Simulation summary

Cu1 Ir1 (space group P-6m2, hexagonal), -0.75% uniaxial strain along [1-100] by PBEsol -> atomic volume 13.0 Å³/atom
Ti2HfC3 (space group I4/mmm) by PBEsol -> in-plane ρλ product 33.24 10⁻¹⁶ Ω m², c-axis resistivity scaling figure of merit (ρ0λ) 30.05 10⁻¹⁶ Ω m², VRH Poisson's ratio 0.210, polycrystalline longitudinal elastic wave velocity vl 7.933 km/s, isotropic aggregate VS 4.805 km/s, θD^el 716.0 K
ordered W0.5Mo0.5SSe (space group P3m1, trigonal) by r²SCAN (remark: doubtful: it includes the strain energy of another functional's geometry) -> enthalpy of formation -0.79 eV atom⁻¹
ordered In0.75Ga0.25Sb (space group P-43m, cubic) by PBE -> atomic volume 34.8 Å³/atom
CdMnSiO5 (space group C2/c) by PBE+U -> total magnetic moment per atom 0.38 μ_B/atom
β-plumbous fluoride, +2.4% biaxial strain in the (001) plane by WC+SOC -> hole effective mass (harmonic mean over directions) 4.208 m0
O4 Ti1 V1 (space group Cmmm, orthorhombic) by PBE -> enthalpy of formation -2.67 eV atom⁻¹
ZrAl3-type Pd3In (space group I4/mmm, tetragonal), started as I4/mmm (form 1) by PBEsol -> Voigt–Reuss–Hill shear modulus 56.74 GPa, Hill Young's modulus EH 153.5 GPa, c11 228.2 GPa, c12 130.3 GPa, c13 158.4 GPa, c33 208.9 GPa
As2 Ga3 Sb1 (space group Pm, monoclinic) by PBE+D3(BJ) -> calculated Eg 0.00 eV
α-PbO (space group P4/nmm) by LDA (remark: doubtful: it includes the strain energy of another functional's geometry) -> structural energy difference relative to the Pbcm form -16.83 meV atom⁻¹
Mg5Pb (space group R32) by r²SCAN -> ρ 3.897 g/cc, ⟨dNN⟩ 3.190 Å, a-axis length 5.558 Å, c-axis length 15.71 Å, avg. NN distance at the Pb site (12 neighbors) 3.210 Å
fcc gold by PBEsol -> atomic volume 17.0 Å³/atom; vs experimental value: volume = 16.88 Å³/atom (293 K, diffraction)
Al1 B1 N2 (space group P3m1, trigonal) by GW (G₀W₀@PBE) -> calculated Eg 5.35 eV
antiperovskite La3AlC by PBE -> density of states within about 0.2 eV of the Fermi energy 0.790 states/eV per atom
KInSe2 (space group I-42d) by LDA -> calculated direct band gap 1.198 eV; vs experimental value: KInSe2 (C2/c): band gap = 2.71 eV (film, UV/visible spectroscopy)
Mo1 Re1 Se8 W2 (space group Pmm2, orthorhombic) by rev-vdW-DF2 -> atomic volume 20.5 Å³/atom
ordered Ba0.5Ca0.5TiO3 (space group P4mm, tetragonal) by HSE06 -> calculated direct band gap 3.944 eV
ordered Hf0.25Ti0.75O2 (space group Pmmm, orthorhombic), +0.8% uniaxial strain along [010] by PET-OMAD-S+D3(BJ) (machine-learned potential) -> atomic volume 10.8 Å³/atom
CsCl-type MnPd, +1% biaxial strain in the (001) plane by SevenNet-l3i5 (machine-learned potential) -> atomic volume 15.3 Å³/atom; vs experimental value: unstrained MnPd (Pm-3m): volume = 15.63 Å³/atom (diffraction)
Ca4ScNbSe8 (space group C2/m) by PBE -> average Ca-site bond length (first coordination sphere) 3.234 Å
ordered Sn0.5Ge0.5O2 (space group Cmmm, orthorhombic), +1.5% biaxial strain in the (001) plane by PBEsol -> a-axis length 6.547 Å, unit cell dimension b 6.661 Å, c-axis length 3.030 Å, ρ 6.418 g/cc, ⟨dNN⟩ 1.943 Å, minimum first-shell coordination distance d_min of O 1.914 Å
Al2 As1 Ca1 Ga1 (space group P3m1, trigonal), -3% uniaxial strain along [0001] by PBE -> atomic volume 22.1 Å³/atom
Fe1 Mn1 P2 (space group Pmn2_1, orthorhombic) by AM05 -> total magnetic moment per atom 0.20 μ_B/atom
ordered CoNiSi0.5Ge1.5 (space group Pm, monoclinic), on the lattice of Pd2Ni2SiGe3 by AM05 -> calculated Eg 0.00 eV